PBEsol+D3(BJ) gives wurtzite GaAs [P63mc] an elastic stiffness constant C33 of 162.1 GPa, an elastic stiffness constant C44 of 33.47 GPa, a Hill-averaged Poisson ratio of 0.269, a Vickers hardness (empirical model) of 6.314 GPa, a polycrystalline longitudinal sound velocity of 4.963 km/s and a polycrystalline transverse sound velocity of 2.791 km/s. Experimentally, GaAs (F-43m) has a Knoop hardness of 750 kgf/mm² (50 g load), a longitudinal speed of sound of 5150 m/s, or 5.15 km/s and a transverse speed of sound of 3.35 km/s (single crystal, 300 K, piezoelectrically active shear mode). Experimentally, GaAs (sphalerite, F-43m) has a Poisson's ratio of 0.29.
GGA-PBEsol predicts that Ruddlesden–Popper F4K2Ni has a maximum local spin moment of 1.711 μB. Experimentally, it has an ordered moment of 2 μB (F4K2Ni type, for Ni).
GGA-PBEsol gives PbSeSnTe [P4/mmm] (-3% biaxial strain in the (001) plane) a unit-cell parameter a of 4.272 Å, a lattice parameter c of 6.215 Å, a crystallographic density Dx of 7.795 g/cc, a ⟨dNN⟩ of 3.021 Å, a shortest Sn–neighbor distance in the first coordination shell of 3.021 Å and a first-shell Sn bond distance (max.) of 3.107 Å.
r2SCAN meta-GGA predicts that HfNb2Si4Ti [Pm] (+1.5% biaxial strain in the (100) plane) has a density of states N(E) averaged over approximately EF ± 0.2 eV of 0.479 states/eV per atom, an elastic strain energy of 7.023 meV atom⁻¹ and a mean in-plane stress σ∥ (positive = tensile) of 4.872 GPa.
GGA-PBEsol predicts that Ruddlesden-Popper Ba2ZrO4 [I4/mmm] has an atomic volume of 16.8 Å^3/atom. As measured, it has a volume of 17.16 Å³/atom (diffraction).
optB88-vdW predicts that ordered MoSe1.75Te0.25 [Cm] has an atomic volume of 23.0 Å^3/atom.
GGA-PBE gives PbTe2Zn [P6_3mc] a hole effective mass (harmonic mean over directions) of 0.446 m_0.
rVV10 predicts that Br2Cr [C2/m] (at 3 GPa) (remark: not the ground state) has a unit-cell parameter a of 6.907 Å, a b lattice parameter of 3.627 Å, a lattice parameter c of 5.850 Å, a crystallographic density Dx of 4.814 g/cc, a ⟨dNN⟩ of 2.541 Å and a minimum distance from Cr to any other atom of 2.541 Å. As measured, Br2Cr (C2/m) at ambient pressure has a density of 4.356 g/cm³. As measured, Br2Cr (monoclinic ribbon-chain layered, distorted CdI2-type, C2/m) has a = 7.129, b = 3.642, c = 6.258 Å (single crystal, 300 K, single-crystal XRD, on the paper's own axes).
optB88-vdW gives AuInLiSn [F-43m] a density of states N(E) averaged over approximately EF ± 0.2 eV of 0.460 states/eV per atom and a mean Fermi velocity ⟨vF⟩ of 8.637 10⁵ m/s.
PET-MAD-S 1.6 (machine-learned potential) predicts that VPdGe [P4/nmm] has an atomic volume of 14.7 Å^3/atom.
GGA-PBE gives Co8Fe2MnNi [Cmm2] (-2.4% biaxial strain in the (001) plane) a density of states N(E) averaged over approximately EF ± 0.4 eV of 1.196 states/eV per atom, a degree of spin polarisation around EF of -40.01 %, a maximum local spin moment of 2.752 μB and a mean in-plane stress σ∥ (positive = tensile) of -6.136 GPa.
SevenNet-0 (machine-learned potential) gives Nb4AsP3 [C2] a heat of formation of -0.87 eV/atom.
GGA-PBEsol gives rhombohedral CsGeI3 (-1% biaxial strain in the (11-20) plane) (remark: doubtful) an average high-frequency dielectric constant of 8.395 and a long-wavelength index of refraction (isotropic average) of 2.897.
HSE06@PBE predicts that matlockite-type ClOY (+3% biaxial strain in the (001) plane, other dimensions held) has a calculated VBM–CBM gap of 6.72 eV.
PW91 predicts that MgPbN2 [P3m1] (at 12 GPa) has a lowest zone-centre optic mode frequency (negative when imaginary) of 82.36 cm-1.
GGA-PBEsol gives Mn2Te3Zn [P-3m1] a heat of formation of -0.01 eV/atom.
SevenNet-l3i5 (machine-learned potential) predicts that matlockite (ClFPb) has an atomic volume of 21.1 Å^3/atom. Experimentally, it has a volume of 20.31 Å³/atom (diffraction).
AM05 gives 2H-CuInO2 [P6_3/mmc] (+2% uniaxial strain along [0001]) an atomic volume of 13.7 Å^3/atom. In experiments on unstrained CuInO2 (R-3m), the volume is 13.60 Å³/atom (diffraction).
GGA-PBEsol gives Ba2ZrTiO6 [P4/mmm] a unit-cell parameter a of 5.756 Å, a lattice parameter c of 4.106 Å, a crystallographic density Dx of 6.222 g/cc, a ⟨dNN⟩ of 2.177 Å, a shortest Zr–neighbor distance in the first coordination shell of 2.053 Å and a first-shell Zr bond distance (max.) of 2.100 Å.
r2SCAN+D3(BJ) gives Al3As2P [P3m1] an atomic volume of 21.8 Å^3/atom.
SevenNet-0 (machine-learned potential) gives Pb2TiBiO6 [Fm-3m] (remark: without LO-TO splitting) a highest phonon wavenumber at q = 0 (without LO–TO splitting) of 707 cm-1.
GGA-PBE gives InAlN2 [P3m1] an atomic volume of 13.2 Å^3/atom.
GGA-PBEsol gives CuPt-ordered InGaAs2 [R3m] an atomic volume of 25.5 Å^3/atom.
GGA-PBE gives CuLaOSe [P4/nmm] (+2% biaxial strain in the (001) plane, other dimensions held) an εs of 28.6.
GGA-PBEsol predicts that GeHf2O8Si [I-4m2] has a heat of formation of -3.01 eV/atom.
PBE+U gives EuPdZn [Pnma] a unit-cell parameter a of 7.440 Å, a b lattice parameter of 4.562 Å and a lattice parameter c of 7.859 Å.
PBE+D3(BJ) gives Bi2CaCu2O8Sr2 [I4/mmm] (at 1.5 GPa) a unit-cell parameter a of 3.711 Å, a lattice parameter c of 30.67 Å, a crystallographic density Dx of 6.985 g/cc, a ⟨dNN⟩ of 2.149 Å, a shortest Bi–neighbor distance in the first coordination shell of 2.055 Å and a first-shell Bi bond distance (max.) of 2.055 Å. In the lab, Bi2CaCu2O8Sr2 (2212, I4/mmm) at ambient pressure shows a density of 6.4 g/cm³. In the lab, Bi2CaCu2O8Sr2 (I4/mmm) at ambient pressure shows a = 3.836 Å.
DFT-LDA gives a 2D slab of HfPtSe2Te2 (+0.75% biaxial strain in its plane) (remark: doubtful) an E_vac − E_CBM of 4.84 eV.
GGA-PBEsol gives BaMgO6SrTe [F-43m] an εs of 19.1.
DFT-LDA gives AgMo [P-6m2] a density of states N(E) averaged over approximately EF ± 0.2 eV of 0.730 states/eV per atom and a mean Fermi velocity ⟨vF⟩ of 5.993 10⁵ m/s.
GGA-PBE gives ordered Hf0.25Ti0.75O2 [Imm2] an atomic volume of 11.2 Å^3/atom.
GGA-PBEsol predicts that Ge3Ir6Si3Zr [P-6m2] has a heat of formation of -0.39 eV/atom.